Simulation summary

Crystal  Symmetry  System  Theory  Remark  Result  expt.
(11-20) trigonal ordered Mg₀.₇₅Zn₀.₂₅O surface  P3m1, #156  4.8 Å film  DFT-LDA  -  electron affinity 3.29 eV  -
HfZrNbTe₆  -  bromine-for-tellurium substitution (Br(Te)) (next to 1 Hf and 2 Zr) in a sheet, 1 in 18  GGA-PBE  doubtful: it includes the strain energy of another functional's geometry  substitution energy -0.73 eV  -
(11-20) trigonal ordered Cd₀.₅Zn₀.₅Te surface  P3m1, #156  6.7 Å film  GGA-PBE  -  surface energy 0.18 J/m2  -
K2PdCl6  Fm-3m  O substituting for Cl, 1 in 24  GGA-PBE  -  lattice constant a 9.915 Å; mean distance from the doped site to its nearest neighbour 1.913 Å; change in volume per atom -1.098 %  -
(100) orthorhombic GaB₂N₃ surface  Imm2, #44  8.2 Å film  r²SCAN  -  calculated band gap 2.56 eV  -
rhombohedral ordered WSe₁.₇₅S₀.₂₅  R3m, #160  sheet, 2 layers  r2SCAN+D3(BJ)  -  cleavage energy 0.46 J/m2  -
tetragonal Sr₂ZrSnO₆  I4/m, #87  -  GGA-PBE  -  mean electronic relative permittivity 4.343  -
alpha-GeSe  Pnma, #62  sheet, 2 layers  DFT-LDA  -  electron affinity 3.74 eV  GeSe (Pnma): electron affinity = 4.27 eV (ionisation energy less the band gap)